Simulation summary

Crystal & Symmetry & Case & experimental value & Method & Remark & ω$_{max}$(Γ) [cm-1] \\
\hline
francium lutetium selenide FrLuSe$_{2}$ & R$\bar{3}$m & +1.6% biaxial strain in the (10-10) plane & - & PBEsol & without LO-TO splitting & 165 \\
Pt7Ni2 & P-31m & +1.6% biaxial strain in the (11-20) plane & - & MEAM (force field) & without LO-TO splitting & 186 \\
Ca2Al2Se5 & P-3m1 & - & - & PBEsol+D3(BJ) & without LO-TO splitting & 474 \\
hafnium rhodium phosphide HfRhP & P$\bar{6}$2m & - & - & MACE-MPA-0 (machine-learned potential) & without LO-TO splitting & 300 \\
Heusler InAu$_{2}$Y & - & - & - & LDA & without LO-TO splitting & 158 \\
insoluble anhydrite (calcium sulfate) & - & -1.6% uniaxial strain along [100] & unstrained CaSO4 (Cmcm): highest zone-centre phonon = 1160 cm⁻¹ (Raman) & r2SCAN & without LO-TO splitting & 1157 \\
magnesium zinc oxide MgZn$_{5}$O$_{6}$ & P$\bar{3}$m1 & +1% uniaxial strain along [0001], other dimensions held & - & PBEsol & without LO-TO splitting & 586 \\
FeAu$_{3}$ intermetallic & Pmmn & - & - & PET-OMat-S (machine-learned potential) & without LO-TO splitting & 159 \\
CdAl4As4S & R3m & - & - & PBEsol & without LO-TO splitting & 446 \\
TbRu2B2 & I4/mmm & - & - & HSE12 & without LO-TO splitting & 589 \\
tantalum arsenide (TaAs) & I4$_{1}$md & +0.5% uniaxial strain along [001] & TaAs (I41md): highest zone-centre phonon = 261 cm⁻¹ (at room temperature, by polarised Raman scattering, on a single crystal) & PBEsol & without LO-TO splitting & 258 \\
titanium hafnium copper germanide TiHfCu$_{2}$Ge$_{4}$ & P4mm & - & - & PET-OMat-S (machine-learned potential) & without LO-TO splitting & 239 \\
YRuCu intermetallic & Imma & - & - & PET-OMat-S (machine-learned potential) & without LO-TO splitting & 246 \\
PdPbF6 & R-3 & -1% biaxial strain in the (0001) plane & - & PBEsol & without LO-TO splitting & 548 \\
In4GaN5 & R-3m & - & - & PET-MAD-S 1.6 (machine-learned potential) & without LO-TO splitting & 579 \\
V$_{2}$Pt intermetallic & Fmmm & - & - & r2SCAN & without LO-TO splitting & 303 \\
lanthanum zinc silicide LaZnSi & I4$_{1}$md & - & - & SevenNet-l3i5 (machine-learned potential) & without LO-TO splitting & 285 \\
Cu$_{2}$CaSiS$_{4}$ & I$\bar{4}$2m & +1.6% uniaxial strain along [100] & - & PBEsol & without LO-TO splitting & 511 \\
Ruddlesden-Popper strontium orthotitanate & I4/mmm & +1.5% biaxial strain in the (110) plane, other dimensions held & unstrained Sr2TiO4 (I4/mmm): highest zone-centre phonon = 578 cm⁻¹ (powder, Raman) & PBEsol & without LO-TO splitting & 531 \\
Tl3OI & Pm-3m & - & - & SevenNet-0 (machine-learned potential) & without LO-TO splitting & 52 \\
Pt6AuMn & Fm-3m & - & - & HSE06 & not the ground state; without LO-TO splitting & 198 \\
NiSr$_{2}$BaSi$_{2}$O$_{8}$ & P$\bar{3}$m1 & - & - & rigid-ion Morse (force field) & without LO-TO splitting & 937 \\
GaInPSb & Pmm2 & on the lattice of InGaAsSb & - & r2SCAN & without LO-TO splitting & 300 \\
scandium niobium sulfide ScNbS$_{4}$ & P2/c & - & - & HSE06 & without LO-TO splitting & 432 \\